compound, space group, system, method, remark, highest phonon wavenumber at q = 0 (without LO–TO splitting) [cm⁻¹], observed
Pd3Al, P63/mmc, -, SevenNet-0 (machine-learned potential), without LO-TO splitting, 204, -
hR24-WB3, R-3m, -, SG4, without LO-TO splitting, 988, -
anatase-type ZrO2, I41/amd, -, PBEsol, without LO-TO splitting, 613, "ZrO2 (monoclinic, P21/c): highest zone-centre phonon = 753 cm⁻¹ (powder, Raman spectroscopy)"
tetragonal SiGe3O8, "P-4, #81", (001) in-plane biaxial strain of -1.2%, r2SCAN, without LO-TO splitting, 1047, -